- fluorite-type CoSi2 [Fm-3m]: DFT (r2SCAN) DOS within ~0.4 eV of EF 0.330 states/eV per atom
- RhCo3Ni4Al8 [P4/mmm, tetragonal]: DFT (PBEsol) DOS within ~0.4 eV of EF 0.514 states/eV per atom
- ScYO3 [R32, rhombohedral]: DFT (PBEsol) single-crystal elastic constant C44 73.05 GPa, polycrystalline Poisson's ratio ν (Hill average) 0.310, polycrystalline P-wave velocity 7.431 km/s, speed of sound (shear waves, polycrystal) 3.902 km/s, elastic Debye temperature θD 554.7 K
- Zr6C5N [P-3m1], neutral Zr vacancy (site 1 of 3), 36-atom cell, from the pure elements: LAK (remark: doubtful: it includes the strain energy of another functional's geometry) E_form 6.64 eV
- Cs2Te3 [Cmc21]: revTPSS average electron effective mass 0.44 mₑ
- LaSi2TaO8 [I-4m2], neutral La vacancy, 48-atom cell, from the pure elements: LAK (remark: doubtful: it includes the strain energy of another functional's geometry) E_form 15.17 eV
- Mn2NiAuSb2(11-20) surface [R3m, rhombohedral], 4.3 Å film: DFT (PBE) (remark: doubtful) DOS within ~0.2 eV of EF 0.298 states/eV per atom, spin polarisation in the vicinity of the Fermi level 74.81 %
- ordered MgSn0.25Si0.75N2 [P3m1, trigonal]: MACE-MPA-0 (machine-learned potential) enthalpy of formation -0.76 eV/atom
- ordered Al0.25Ga0.75P0.25As0.5Sb0.25 [P1, triclinic], neutral phosphorus self-interstitial (P_i), 32-atom cell: DFT (PBEsol) greatest distance moved by any host atom 0.676 Å
- TeS3 [Im-3m, cubic]: DFT (PBE) calculated energy gap 0.00 eV
- Ag2PdSn(100) surface [Pmn21, orthorhombic], 7.0 Å film: DFT (PBEsol) specific surface energy 0.95 J m⁻²
- ordered W0.6Mo0.4 [Fmmm, orthorhombic]: AM05 DOS within ~0.4 eV of EF 0.569 states/eV per atom
- vacancy-ordered double perovskite Cs2PtCl6: PET-MAD-S 1.6 (machine-learned potential) enthalpy of formation -1.54 eV/atom
- ordered HfS0.5Se1.5 [Pm, monoclinic], free-standing 2D crystal, 1 layer: MACE-MPA-0+D3(BJ) (machine-learned potential) enthalpy of formation -1.35 eV/atom
- LiCuHBr(11-20) surface [R3m, rhombohedral], 7.5 Å film: DFT (PBE) ionization energy 5.13 eV
- gamma-InSe, free-standing 2D crystal, 1 layer: PBE+D3 calculated energy gap 1.62 eV [measured: InSe (layered, R3m): optical gap = 1.73 eV (few layers, 3 layers, 8 K, photoluminescence)]
- TiMoSi4 [F222], (110) surface, 8.2 Å film: DFT (PBE) specific surface energy 2.29 J m⁻²
- PtAu [P4/mmm]: PW91 mixing energy relative to Au and Pt in the Fm-3m structure 95.17 meV atom⁻¹
- orthorhombic BaCl2 [Pnma, orthorhombic], neutral chlorine-site vacancy (VCl) (12-fold site), 24-atom cell: DFT (r2SCAN) net spin magnetisation per cell 1.003 μ_B, highest spin magnetic moment among all atomic sites 0.024 μ_B
- diamond-cubic Ge(110) surface, 10.1 Å film, hydrogen-capped: RPBE ionization energy 4.40 eV
- wurtzite ZnTe [P63mc], (10-10) surface, 14.8 Å film: PBE+D4 electron affinity 3.42 eV [measured: ZnTe (F-43m): electron affinity = 3.53 eV]
- zinc-blende Si0.5Ge0.5(110) surface, 9.8 Å film, hydrogen-capped: PW91 (remark: doubtful: it includes the strain energy of another functional's geometry) excess energy per unit surface area vs. the bulk and free H2 molecules 0.185 J m⁻²
- CoNiSi4 [Pmmn, orthorhombic], cobalt-site copper (CuCo), 1 in 4: DFT (PBEsol) substitutional energy 2.27 eV
- β-Ge3N4(0001) surface, 7.8 Å film: WC (remark: doubtful: it includes the strain energy of another functional's geometry) specific surface energy 2.14 J m⁻²
- ZrHfCN [I-4m2, tetragonal]: DFT (PBEsol) enthalpy of formation -1.54 eV/atom
- TaVN2(11-20) surface [P-6m2, hexagonal], 5.7 Å film: SevenNet-0 (machine-learned potential) specific surface energy 1.71 J m⁻²
- Cs2Rb(010) surface [Fmmm, orthorhombic], 18.9 Å film: DFT (PBE) (remark: doubtful: it includes the strain energy of another functional's geometry) specific surface energy 0.07 J m⁻²
- Mg6ZnO7 [C2/m, monoclinic], neutral magnesium-site vacancy (VMg) (site 3 of 3), 42-atom cell, from the pure elements: PBEsol+D3 (remark: doubtful: it includes the strain energy of another functional's geometry) E_form 8.47 eV
- Li2CaGeO4(100) surface [I-42m, tetragonal], 7.7 Å film: DFT (PBE) (remark: doubtful: it includes the strain energy of another functional's geometry) specific surface energy 0.97 J m⁻²
- MgCd4HgS6 [Cm, monoclinic]: AM05 calculated energy gap 1.27 eV
- NbS(11-20) surface [P-6m2, hexagonal], 6.5 Å film: optB88-vdW specific surface energy 1.43 J m⁻²
- InGa2N3(100) surface [Cmc21, orthorhombic], 15.0 Å film: DFT (PBE) electron affinity 4.98 eV